Measurements on CO2 (Pa-3) find a volume of 14.82 Å³/atom (150 K, diffraction). CO₂ [#136] was studied in SCAN+rVV10, where its cell volume per atom equals 12.9 Å³/atom.
Within vdW-DF-C09, HgFeC₄N₄S₄ [#82] (remark: doubtful: it includes the strain energy of another functional's geometry) is found to have an enthalpy of formation of 0.19 eV per atom.
As measured, unstrained Zn2SiO4 (Imma) has a volume of 9.90 Å³/atom (diffraction). Zn₂SiO₄-V ((100) biaxial strain, ε = -1.2%) was studied in PET-MAD-S 1.6 (machine-learned potential), where its cell volume per atom equals 9.7 Å³/atom.
CaMnF6 [Fm-3m] was studied in HSE (remark: doubtful: it includes the strain energy of another functional's geometry), where its enthalpy of formation equals -3.08 eV per atom.
TiCr₂AlC₂ [#194] was studied in r²SCAN, where its vt (polycrystal) equals 4.850 km s⁻¹ and its Debye temperature (elastic) equals 710.9 K.
Within MVS, IF₅ [#36] ((001) biaxial strain, ε = +2%) is found to have a calculated lowest direct bandgap of 6.062 eV.
Within r²SCAN+D3(BJ)-ATM, Pt₅Ag₃ [#38] is found to have an electronic density of states near the Fermi level (within about 0.2 eV) of 0.756 states/eV per atom.
Within r²SCAN, ordered Cd₀.₇₅Mg₀.₂₅S₀.₅Te₀.₅ [#25] ((100) biaxial strain, ε = +0.8%) is found to have a conduction-band effective mass of 0.14 m0.
Within GGA-PBEsol, ordered GeS₀.₂₅Se₀.₅Te₀.₂₅ [#99] is found to have a mass density of 5.624 g/cc, a mean nearest-neighbour (NN) spacing of 2.612 Å, a unit cell dimension a of 3.972 Å, a lattice constant c of 11.38 Å and an average Ge-site bond length (first coordination sphere) of 2.806 Å.
Within TM, Pb6SnS3Se4 [Cm] (remark: doubtful: it includes the strain energy of another functional's geometry) is found to have an enthalpy of formation of -0.55 eV per atom.
CoPtNi₃Al₅ [#107] ((001) biaxial strain, ε = +3%) was studied in r²SCAN, where its cell volume per atom equals 12.3 Å³/atom.
1T-TiSe2 [P-3m1] (at 4 GPa, started as octahedral (1T)) was studied in HSE06+D3(BJ), where its electronic density of states near the Fermi level (within about 0.2 eV) equals 0.138 states/eV per atom.
Within PET-OMat-S (machine-learned potential), Y₅Cu₄Al [#123] is found to have an elastic constant C44 of 38.96 GPa, a Poisson's ratio from the Hill-averaged bulk and shear moduli of 0.294, a speed of sound (longitudinal, polycrystalline) of 4.423 km s⁻¹, a vt (polycrystal) of 2.389 km s⁻¹ and a Debye temperature (elastic) of 285.7 K.
Within r²SCAN+rVV10, NaScSn₂O₆ [#123] is found to have a conduction-band effective mass of 0.35 m0.
PbMgPF [P4/nmm] (on the lattice of BaMgPF) was studied in r²SCAN+rVV10, where its mean nearest-neighbour (NN) spacing equals 2.610 Å and its mean bond length between the Pb site and its 4 nearest neighbours equals 2.598 Å.
LiAg₂SbCl₆ [#146] was studied in WC, where its calculated lowest direct bandgap equals 2.951 eV.
Within GGA-PBEsol, V₂ZrCo₃ [#123] is found to have an enthalpy of formation of -0.18 eV per atom.
Within r²SCAN+D4, C₁₃H₁₀N₄O₅ [#5] is found to have an enthalpy of formation of -0.18 eV per atom.
ordered Cu₂SiSe₀.₅S₀.₅Te₂ [#8] was studied in LDA, where its electronic density of states near the Fermi level (within about 0.4 eV) equals 0.278 states/eV per atom.
C₆H₁₂N₂S₄ [#2] (under 4 GPa) was studied in TASK, where its calculated lowest direct bandgap equals 0.678 eV.
Within AM05, Cs4WO5 [I4] is found to have a conduction-band effective mass of 0.52 m0.
Cu₆MoO₈ [#200] (ε_[110] = -3.6%, uniaxial) was studied in PBEsol+DMFT, where its calculated bandgap equals 1.56 eV.
Within SevenNet-0+D3(BJ) (machine-learned potential), C₈H₁₈N₂S₄ [#12] (remark: doubtful: it relaxed to a cell whose proportions differ from the given one's by over 8%) is found to have a cell volume per atom of 9.9 Å³/atom.
WNi₂Zn₃ [#123] was studied in HISS, where its electronic density of states near the Fermi level (within about 0.2 eV) equals 0.303 states/eV per atom.